Simulation summary

Calculations on Ge2Sb2Se5 (R3m) with HSE06 yield a theoretical minimum direct energy gap of 0.400 eV.

Calculations on hafnium(IV) nitride (C2/m) ((001) biaxial strain, ε = -2.25%) with HSE12s yield a theoretical minimum direct energy gap of 1.899 eV. When unstrained Hf3N4 (I-43d) is measured, the band gap is 1.8 eV (at an unstated temperature, by x-ray absorption and emission).

Calculations on PbMgC₂O₆ (R3̄) with r2SCAN yield a theoretical minimum direct energy gap of 5.016 eV.

With DD-RSH-CAM, we obtain for zinc diphosphide (Pna2₁) a theoretical minimum direct energy gap of 2.551 eV. As measured, ZnP2 (P43212) has a smallest direct gap of 2.46 eV (at an unstated temperature).

With LDA, we obtain for BaCu₂GeS₄ (P3₁21) ((0001) biaxial strain, ε = +0.8%) a theoretical minimum direct energy gap of 0.955 eV. Experiment gives unstrained BaCu2GeS4 (P3121) a band gap of 2.47 eV (powder).

Calculations on CdZnSeTe (R3m) ((101̄0) biaxial strain, ε = +1.6%) with DD-RSH-CAM yield a theoretical minimum direct energy gap of 1.554 eV.

Calculations on EuMnSbF (Pmmn) (pressure: 4.5 GPa) with SOGGA11-X yield a theoretical minimum direct energy gap of 2.776 eV and a largest on-site spin moment of 6.749 μB.

With TPSSh, we obtain for BeCdSi2As4 (I-4) (-1.5% uniaxial strain along [001]) a theoretical minimum direct energy gap of 1.780 eV, a total energy per atom referenced to zero strain of 1.207 meV per atom and an axial stress under uniaxial loading (tensile positive) of -1.151 GPa.